Computed values

At the r2SCAN+U level, tetragonal Ba2 Eu2 O1 P2 in I4/mmm shows a divalent-to-trivalent valence transition energy of 1.08 eV per ion and a volume contraction on going from the divalent to the trivalent state of 6.0 %. At the HSE06 level, monoclinic Ga1 Li1 Mg3 O5 in C2/m shows a cell volume per atom of 9 Å3/atom. According to r2SCAN+U, CaCo3O4 in Pnma has a formation enthalpy of -1.7 eV/atom. According to r2SCAN, tetragonal C2 Ni1 Pa1 in P4/nmm has a volumetric mass density of 11.22 g/cc, a cohesion energy of 6.90 eV/atom and a D(EF) of 0.236 per eV per atom. At the LDA level, amakinite (ferrous hydroxide) (compare: mixture) shows a V0 (LDA) of 7.29 Å3/atom, an E_f (LDA) of -1.060 eV/atom and a largest atomic magnetic moment in the local density approximation of 3.35 μ_B. Measurements on Fe(OH)2 (P-3m1) find a formation enthalpy of -569 kJ/mol (298 K, precipitate). Measurements on Fe(OH)2 (Cmcm) find a volume of 7.45 Å³/atom (diffraction). At the r2SCAN+rVV10 level, tetragonal Cl4 Cs1 Re1 in I4/mcm shows a volumetric mass density of 3.89 g/cc, a formation energy ΔEcp relative to the most competing phases of 331 meV per atom and a cohesion energy of 3.50 eV/atom. At the r2SCAN+U level, triclinic Cl6 Mn1 Mo1 in P1 (remark: the magnetic order is undecided) shows a total magnetic moment per atom of 0.9 μB per atom. At the PBEsol level, LiPtH3 in Pm-3m shows a cell volume per atom of 9 Å3/atom. According to r2SCAN+rVV10, triclinic Cl14 Hg7 O32 Si16 in P1̄ has a calculated band-gap energy of 3.5 eV. At the r2SCAN level, orthorhombic Cd1 Na1 Pb1 in Pnma shows a formation enthalpy of -0.2 eV/atom. At the r2SCAN level, orthorhombic As2 Ba2 Hg1 in Cmc2₁ shows a cell volume per atom of 33 Å3/atom. According to HSE06, monoclinic Cs2 La1 Na1 P2 in P2₁/m has a calculated direct band gap of 2.00 eV.